Simulation summary

GGA-PBE predicts that LaLiTe2 (No. 225) has an average volume per atom of 29.0 A^3/atom.
GGA-PBE gives LiSrInP2 (P21/c) an average volume per atom of 23.4 A^3/atom.
GGA-PBE predicts that Cu2Os6La6Br3 (No. 156) has an average volume per atom of 27.4 A^3/atom.
HSE gives MgRbP (No. 129) an average volume per atom of 26.8 A^3/atom.
r²SCAN+U gives IrMnBa2O6 (No. 164) an average volume per atom of 14.3 A^3/atom.
Experiment gives CrF4 (C2/c) a volume of 12.42 Å³/atom (diffraction). r²SCAN predicts that alpha-CrF4 (P42/mnm) has an average volume per atom of 12.8 A^3/atom.
GGA-PBE predicts that ordered Ba0.5Sr0.5Te2 (No. 125) has an average volume per atom of 37.4 A^3/atom.
r²SCAN+rVV10 predicts that TlK6P3 (No. 1) has an average volume per atom of 32.1 A^3/atom.
GGA-PBE predicts that GdCs3I6 (No. 166) has an average volume per atom of 74.4 A^3/atom.
r²SCAN gives BeOs2V (No. 225) an average volume per atom of 12.4 A^3/atom.
r²SCAN predicts that Zn6Ru (No. 225) has an average volume per atom of 14.9 A^3/atom.
Experiment gives Ag2SO4 (Fddd) a volume of 13.40 Å³/atom (diffraction). GGA-PBE predicts that orthorhombic Ag2SO4 (No. 70) has an average volume per atom of 14.8 A^3/atom.
r²SCAN gives Mn5Bi2O12 (No. 148) an average volume per atom of 12.6 A^3/atom.
HSE gives YLuNa2O4 (No. 15) an average volume per atom of 13.2 A^3/atom.
r²SCAN+U predicts that Cr3KO6 (No. 10) has an average volume per atom of 12.8 A^3/atom.
r²SCAN gives PbGeTe2 (No. 160) an average volume per atom of 31.3 A^3/atom.
r²SCAN+U gives Co2BaNaO4 (No. 82) an average volume per atom of 14.2 A^3/atom.
r²SCAN gives Cs2TlBiI6 (Fm-3m) an average volume per atom of 51.5 A^3/atom.
r²SCAN gives Li2CoVO4 (R-3m) an average volume per atom of 8.3 A^3/atom.
r²SCAN predicts that CaMg2AlN3 (P63mc) has an average volume per atom of 12.4 A^3/atom.
r²SCAN+rVV10 gives ZnK2Te2 (No. 72) an average volume per atom of 34.7 A^3/atom.
r²SCAN+rVV10 gives La6Te2SI6 (No. 162) an average volume per atom of 37.3 A^3/atom.
HSE06+D3 predicts that BeIF (No. 20) has an average volume per atom of 20.3 A^3/atom.
Experimentally, In2ZnS4 (P63mc) has a volume of 22.63 Å³/atom (diffraction). r²SCAN+rVV10 predicts that hexagonal In2ZnS4 (No. 186) has an average volume per atom of 22.7 A^3/atom.
r²SCAN predicts that Cu2SrS2 (No. 69) has an average volume per atom of 19.8 A^3/atom.
r²SCAN+rVV10 predicts that TaPaRb2Se6 (No. 194) has an average volume per atom of 31.6 A^3/atom.
Measurements on CsCl (Fm-3m) find a volume of 43.24 Å³/atom (diffraction). optB86b-vdW gives rocksalt CsCl an average volume per atom of 41.3 A^3/atom.
r²SCAN predicts that ZnLiSbO4 (No. 74) has an average volume per atom of 11.5 A^3/atom.
r²SCAN+rVV10 predicts that MgS4 (No. 5) has an average volume per atom of 22.9 A^3/atom.
r²SCAN gives ThNiSe (No. 194) an average volume per atom of 19.4 A^3/atom.
GGA-PBE gives MnLi5N4 (No. 59) an average volume per atom of 10.0 A^3/atom.
HSE predicts that CoCa2O4 (No. 62) has an average volume per atom of 14.5 A^3/atom.